First-principles data

tetragonal In₂Ga₂BN₅ [I4̄m2] was studied in HSE06, where its formation energy equals -0.09 eV/atom.
Within r²SCAN+D4, tetragonal ordered Mg₀.₅Cd₀.₅Se [P4̄m2] is found to have a mean electronic relative permittivity of 5.204 and a long-wavelength refractive index (mean over directions) of 2.281.
Within r2SCAN, ilmenite-type zinc metatitanate [R3̄] (remark: without LO-TO splitting) is found to have a highest zone-center phonon of 705 cm-1.
orthorhombic Ti₃C [Cmmm] was studied in r2SCAN (remark: without LO-TO splitting), where its highest zone-center phonon equals 689 cm-1.
Within PET-MAD-S 1.6+D3(BJ) (machine-learned potential), rhombohedral boron monoselenide (BSe) [R3̄m] ((0001) biaxial strain, ε_∥ = +1.6%, ε_⊥ = 0) (remark: without LO-TO splitting) is found to have a highest zone-center phonon of 1002 cm-1.
Experimentally, Y2In (P63/mmc) has a volume of 28.26 Å³/atom (diffraction). Within GAM, Y2In [P63/mmc] is found to have a volume of 29.2 Å³/atom.
Within LDA, cubic ZrCo₃B [Pm3̄m] (remark: without LO-TO splitting) is found to have a highest zone-center phonon of 718 cm-1.
SrAg3Ga2 [P6/mmm] was studied in HSE06, where its lowest optical phonon at the zone centre (negative if imaginary) equals 58.01 cm⁻¹.
trigonal Mg₂Cd₃HgTe₆ [P3m1] was studied in AM05, where its electron effective mass equals 0.06 m_e.
CrB-type vanadium monoboride (-0.8% uniaxial deformation along [010]) was studied in PET-OMAD-S (machine-learned potential), where its energy relative to the unstrained cell equals 0.943 meV/atom and its uniaxial stress, positive in tension equals -4.404 GPa.
Within PBEsol+D3(BJ), monoclinic CaC₂N₂Se₂ [C2/c] is found to have a computed band gap of 2.96 eV.
orthorhombic NbTiMo₂ [Imm2] was studied in PET-OMAD-S (machine-learned potential), where its shear modulus (Hill average) equals 57.54 GPa, its Young's modulus (Hill average) equals 156.2 GPa, its Poisson's ratio (Hill average) equals 0.358, its longitudinal speed of sound in a polycrystal equals 5.465 km/s, its transverse speed of sound in a polycrystal equals 2.572 km/s and its elastic Debye temperature equals 342.9 K.
rhombohedral Ti₄Ru [R3̄m] was studied in PBEsol, where its volume equals 15.5 Å³/atom.
Within LDA, GeSSe [P21/m] is found to have a density of states within about 0.2 eV of the Fermi level of 0.125 states/eV per atom.
Within r2SCAN, B2 IrAl [Pm-3m] (-1.5% uniaxial strain along [001]) is found to have a density of states within about 0.2 eV of the Fermi level of 0.278 states/eV per atom, a mean Fermi velocity of 3.514 10⁵ m/s, an energy relative to the unstrained cell of 2.938 meV/atom and a uniaxial stress, positive in tension of -4.912 GPa.
trigonal In₃Al₃P₂Sb₄ [P3m1] (lattice fixed to that of Ga₃Al₃P₂Sb₄) was studied in r2SCAN, where its mean distance to the nearest neighbour equals 2.507 Å and its mean distance from the In site to its 4 nearest neighbours equals 2.597 Å.
Within r2SCAN, tetragonal HfFeNiSi₂ [I4̄m2] (uniaxial [001] strain of -2.4%, laterally clamped) (remark: without LO-TO splitting) is found to have a highest zone-center phonon of 567 cm-1.
Within HSEsol, monoclinic InAl₃N₂Sb₂ [Cm] is found to have a density of states within about 0.2 eV of the Fermi level of 0.117 states/eV per atom.
rhombohedral ordered Mg₀.₇₅Cd₀.₂₅Ge₂ [R3̄m] was studied in HISS, where its computed band gap equals 0.00 eV.
Within PET-OMat-S (machine-learned potential), orthorhombic TcPd₂PtO₆ [Cmmm] is found to have a lowest optical phonon at the zone centre (negative if imaginary) of 103.3 cm⁻¹.
CoCN2 [P63/mmc] (-1% biaxial strain in the (0001) plane) was studied in PET-OMAD-S (machine-learned potential), where its energy relative to the unstrained cell equals 1.062 meV/atom and its mean in-plane stress, positive in tension equals -2.017 GPa.
Within r2SCAN, hexagonal KTlSi [P6̄m2] is found to have a formation energy of 0.05 eV/atom.
trigonal ordered Sn₀.₂₅Si₀.₇₅ [P3̄m1] (at 3 GPa) was studied in mBJ, where its computed smallest direct gap equals 0.648 eV.
K3NaN4Cl2 [Cm] was studied in optB88-vdW, where its formation energy equals -1.03 eV/atom.